Calculations on NiSbAs [P21/c, no. 14] with HSE03 yield a calculated energy band gap of 0.00 eV.
With r2SCAN+D3(BJ), we obtain for MgCu2SiS4 [I-42m, no. 121] (biaxial ε∥ = +2.25%, (001) plane) a volume of 18.5 Å^3/atom. In experiments on unstrained MgCu2SiS4 (Pmn21), the volume is 18.83 Å³/atom (293 K, diffraction).
Calculations on Ti3Ir2PtAl3 [P-62m, no. 189] with PBEsol yield a calculated energy band gap of 0.00 eV.
With SevenNet-0 (machine-learned potential), we obtain for LuAuOS [Cmme, no. 67] a ΔHf of -1.93 eV per atom.